Computed values

Zr2TiAuO in P4/mmm | DFT-r2SCAN | volume per atom: 16.3 Å³/atom
Na2ZnGeBr6 in R3 | r2SCAN+rVV10 | volume per atom: 29.4 Å³/atom
InCuMgY in F4̄3m | DFT-r2SCAN | volume per atom: 21.1 Å³/atom
Ta₂Y₅O₁₂ in C2/m | DFT-r2SCAN | volume per atom: 13.4 Å³/atom
TaRb₂Br₄Cl₂ in C2/m | r2SCAN+rVV10 | volume per atom: 30.4 Å³/atom
Ag₈BaSe₆ in R3̄ | r2SCAN+rVV10 | volume per atom: 24.5 Å³/atom
Ca3Ni4As4 in Pmmm | DFT-r2SCAN | volume per atom: 17.6 Å³/atom
NaLiTeCl6 in P-31c | r2SCAN+rVV10 | volume per atom: 24.5 Å³/atom
Ga₄Pd₇Ca₃ in C2/m | DFT-r2SCAN | volume per atom: 17.9 Å³/atom
SrAu3Al3 in Pmmn | DFT-r2SCAN | volume per atom: 19.7 Å³/atom
MoTm₂SbO₈ in Cmmm | r2SCAN+U | volume per atom: 12.7 Å³/atom
Bi₂Sn₂Au₃ in C2/m | r2SCAN+rVV10 | volume per atom: 25.5 Å³/atom
C₁₂H₆O₄S₂ in P2₁/c | r2SCAN+rVV10 | volume per atom: 10.6 Å³/atom; vs experiment: volume = 11.24 Å³/atom (293 K, diffraction)
IrInSn3 in Pmma | DFT-r2SCAN | volume per atom: 24.4 Å³/atom
Hf2VFe3 in R-3m | DFT-r2SCAN | volume per atom: 14.9 Å³/atom
Al₃CuRh₄ in R3̄m | DFT-r2SCAN | volume per atom: 13.0 Å³/atom
YPbTlCl₆ in P3̄1c | r2SCAN+rVV10 | volume per atom: 32.4 Å³/atom
Ga₂CaTe₄ in I4̄ | r2SCAN+rVV10 | volume per atom: 32.8 Å³/atom
Ru₄Dy₃Si₁₂ in Cmce | DFT-r2SCAN | volume per atom: 15.9 Å³/atom
Cr₂₁Mo₂C₆ in Fm3̄m | DFT-r2SCAN | volume per atom: 10.6 Å³/atom
C₂₂H₃₀N₁₂O₈Zn in P1̄ | r2SCAN+rVV10 | volume per atom: 8.8 Å³/atom
Ba3Hf2Se7 in Cmmm | r2SCAN+rVV10 | volume per atom: 29.1 Å³/atom
ReDy₃O₇ in C222₁ | DFT-r2SCAN | volume per atom: 13.1 Å³/atom; vs experiment: volume = 13.35 Å³/atom (diffraction)
Rh₂Sr₃P in R3̄c | DFT-r2SCAN | volume per atom: 26.8 Å³/atom
Cu₄PdGe in C2/m | DFT-r2SCAN | volume per atom: 12.7 Å³/atom
Al₂NiTm in Cmcm | DFT-r2SCAN | volume per atom: 17.0 Å³/atom
In₆Ho₁₁Ge₄ in I4/mmm | DFT-r2SCAN | volume per atom: 25.0 Å³/atom
NaLiCO3 in P-62m | DFT-r2SCAN | volume per atom: 11.0 Å³/atom; vs experiment: NaLiCO3 (P1): volume = 10.78 Å³/atom (295 K, diffraction)
BaTiSe3 in C2221 | r2SCAN+rVV10 | volume per atom: 25.8 Å³/atom
Co₂NiLiF₈ in Cmmm | r2SCAN+U | volume per atom: 10.9 Å³/atom
C₁₂H₈Br₂S in Pc | r2SCAN+rVV10 | volume per atom: 12.0 Å³/atom; vs experiment: volume = 12.43 Å³/atom (100 K, diffraction)
Bi₃Rh₂ in P6₃/mmc | DFT-r2SCAN | volume per atom: 23.4 Å³/atom